Calculated properties

Th3P4 (I-43d)
functional: HSE
calculated largest spacing between adjacent energy levels near the Fermi level: 0.675 eV
calculated occupied-unoccupied gap: 0.675 eV
experiment: band gap = 0.44 eV (experimental value quoted from Schoenes et al.)

InGa<sub>4</sub>N<sub>5</sub> (Cm)
functional: CAM-B3LYP
calculated largest spacing between adjacent energy levels near the Fermi level: 5.203 eV
calculated occupied-unoccupied gap: 5.203 eV
experiment: InGa4N5 (alloy, P63mc): band gap = 2.58 eV (film, 51 nm, band-edge photoluminescence peak)

Pb<sub>4</sub>S<sub>3</sub>Se (R-3m), Sn on the Pb site (next to 6 S), 1 of 16 replaced
functional: v2-sregTM
calculated largest spacing between adjacent energy levels near the Fermi level: 0.259 eV
calculated occupied-unoccupied gap: 0.259 eV

KCdCO<sub>3</sub>F (P-6c2), neutral F monovacancy, cell size N<sub>atoms</sub> = 42
functional: HISS
calculated largest spacing between adjacent energy levels near the Fermi level: 3.697 eV
calculated occupied-unoccupied gap: 1.252 eV
net μ<sub>spin</sub> per cell: 1 μB
max. atomic spin moment m<sub>s</sub>: 0.059 μB
experiment: undoped KCdCO3F (P-6m2): optical gap = 5.11 eV (powder, diffuse reflectance)

CuFeI<sub>4</sub> (C2)
functional: GGA-PBEsol
calculated largest spacing between adjacent energy levels near the Fermi level: 0.412 eV
calculated occupied-unoccupied gap: 0.412 eV

AgAl<sub>3</sub>As<sub>2</sub>Te<sub>2</sub> (P-4m2)
functional: HSE
calculated largest spacing between adjacent energy levels near the Fermi level: 1.572 eV
calculated occupied-unoccupied gap: 1.572 eV

CsPS<sub>3</sub> (Immm), Se on the S site (5-fold site), 1 of 18 replaced
functional: GGA-PBEsol
calculated largest spacing between adjacent energy levels near the Fermi level: 1.701 eV
calculated occupied-unoccupied gap: 1.701 eV

ε-indium monoselenide, Na on the Se site (site 2 of 2), 1 of 16 replaced
functional: HSE06+D3(BJ)
remark: doubtful
calculated largest spacing between adjacent energy levels near the Fermi level: 0.578 eV
net μ<sub>spin</sub> per cell: 0.500 μB
max. atomic spin moment m<sub>s</sub>: 0.047 μB
experiment: undoped InSe (P-6m2): band gap = 1.31 eV (4 K, near-band-edge photoluminescence peak)